Computed values

Formula	Space group	System	Method	Remark	Net moment [μB per atom]	experiment
Fe5Pt4Ni	Pmmm	-	r2SCAN+rVV10	-	1.80	-
La₃CeCu₂O₈	Amm2	at 2 GPa	PBEsol	-	0.00	-
Cu₂Fe₅Pd	Imm2	-	PBEsol	-	1.62	-
Cr₄ZrSe₈	P3̄m1	spins ferromagnetic	PBEsol	-	0.83	-
Ba3NiNb2O9	P-3m1	-0.75% uniaxial strain along [11-20]	BEEF-vdW	-	0.13	unstrained Ba3NiNb2O9 (P-3m1): saturation moment per atom = 0.1467 μB (polycrystal, in a saturating field, 1.4 K, high-field DC magnetization)
ScTiMn₄	F4̄3m	spins parallel	LDA	doubtful: a missing or small moment may come from starting with too little spin, or none	0.00	-
Ta₂CrFeRu₂	C2/m	+1.5% uniaxial strain along [100]	PBEsol	-	0.18	-
MnFeSn	Pnma	-	HSE06	-	2.14	-
FeCo4Pt6Ni	Pmm2	-	PBEsol	-	1.10	-
Cr₃AgSe₈	C2/m	spins alternating (010) planes	r2SCAN-L	-	0.00	-
CaMnF₆	Fm3̄m	-	WC+U	-	0.38	-
Co₃NiAl₄	Im3̄m	on the lattice of Co3PtAl4	PBEsol	-	0.11	-
FePt₂	I4₁/amd	-	PBEsol	not the ground state	0.00	-
La₄Ni₃PtO₁₀	P1̄	-	HSEsol	-	0.22	-
Mo2VSe2Te4	P3m1	-	SCAN+rVV10	-	0.12	-
VNb2S3Se3	P3m1	on the lattice of TaNb2S3Se3	r2SCAN+rVV10	-	0.13	-
Fe5Cd	Cmmm	on the lattice of Fe5Zn	HISS	doubtful: it relaxed to a cell whose proportions differ from the given one's by over 8%	2.50	-
ZnNiO₂	R3m	spins up-up-down-down	LDA	-	0.00	-
LaFe₂Ga	P6₃/mmc	on the lattice of LaFe2Si	WC	-	0.81	-
CsTmS₂	R3̄m	+2% biaxial strain in the (0001) plane	r2SCAN	-	0.50	-
Cu₄CoSn₂S₇	C2	-	ωB97X	not the ground state	0.21	-
VMnPt₄Al₂	P4mm	+2.25% shear strain between [100] and [001]	PBEsol	-	0.00	-
Fe₂PdNi₅	Pbam	+1% biaxial strain in the (001) plane	PBEsol	-	1.18	-
post-perovskite Fe2O3	Cmcm	+2.4% biaxial strain in the (010) plane	LDA	-	1.55	unstrained Fe2O3 (maghemite (γ)): saturation moment per atom = 0.5 μB
Fe₄CoGe₂	R3̄m	-	PBEsol	-	1.22	-
Cs2MnCl5Br	I4mm	spins up-up-down	BLYP	-	0.11	-
NpRh2Ge2	I4/mmm	+4.5% uniaxial strain along [001]	r2SCAN	-	0.88	-
CsCl-type CoFe	-	+3% biaxial strain in the (110) plane	PBEsol	-	2.25	unstrained CoFe (Pm-3m): saturation moment per atom = 2.4 μB (nearly complete atomic order)
Zn₇CuO₈	P4/mmm	-	WC	-	0.03	-
FeCo15Ni4	P4/mmm	at 7.5 GPa	vdW-DF2	-	1.46	-
MnFe₂Ni	P4/mmm	-	PBEsol+SOC	doubtful	0.70	-
Ta₃Co₂Mo₄	P3̄m1	-	vdW-DF2	-	0.38	-